Computed values

With PBEsol, we obtain for CaMgW2Se8 (I-4) a unit cell dimension a of 6.164 angstrom, a length of lattice vector c of 16.44 angstrom, a crystal density of 5.656 g/cm³ and a mean NN distance of 2.415 angstrom.
Calculations on Mn2AlB2 MAB phase (Cmmm) (uniaxial strain ∥ [100]: +1.2%) with PBE yield a mean atomic volume of 9.1 Å³ per atom. Experiment gives unstrained Mn2AlB2 (Cmmm) a volume of 9.35 Å³/atom (diffraction).
Calculations on Ta3Ni2Si (Fd-3m) (at a pressure of 2.5 GPa) with PBEsol yield a calculated E_gap of 0.00 eV.
With PET-MAD-S 1.6 (machine-learned potential), we obtain for ordered VSe0.5S0.5 (C2/m) (uniaxial strain ∥ [010]: -0.75%) a mean atomic volume of 14.5 Å³ per atom.
With r2SCAN+rVV10, we obtain for La2TiFeO6 (P4/mmm) (at a pressure of 5 GPa) (remark: doubtful) a mean atomic volume of 11.7 Å³ per atom.
With PBEsol, we obtain for ordered HgS0.5Te0.5 (P3m1) (remark: doubtful) a C44 of 10.67 GPa, a ν (Hill average) of 0.376, a polycrystalline longitudinal elastic wave velocity v_l of 2.885 km s⁻¹, a v_t (polycrystal) of 1.287 km s⁻¹ and a Debye temperature derived from elastic moduli of 139.2 K.
With revPBE, we obtain for NbW2MoSi8 (P2/m) (+2.25% biaxial strain in the (010) plane) a density of states within about 0.4 eV of the Fermi energy of 0.209 states/eV per atom.
Calculations on InBPSb (P3m1) with LAK yield a formation energy of 0.03 eV/atom.
Calculations on RuNiCuAl2 (I4mm) with MACE-MPA-0 (machine-learned potential) yield a VRH shear modulus G of 57.48 GPa, an E_Hill of 152.9 GPa, a C11 of 174.9 GPa, a C12 of 147.7 GPa, a C13 of 121.3 GPa and a C33 of 217.7 GPa.
Calculations on Re2SSe3 (P3m1) with rSCAN yield a density of states within about 0.2 eV of the Fermi energy of 0.701 states/eV per atom.
With PBEsol, we obtain for ordered Sn0.625Si0.375 (P3m1) (+1.5% (0001) biaxial strain) a unit cell dimension a of 4.361 angstrom, a length of lattice vector c of 14.16 angstrom, a crystal density of 4.824 g/cm³, a mean NN distance of 2.599 angstrom, a minimum distance from Sn to its nearest neighbors of 2.611 angstrom and a longest Sn–neighbour distance in the first coordination sphere of 2.828 angstrom.
Calculations on Li2HCl (R-3m) with r2SCAN yield a formation energy of -1.17 eV/atom.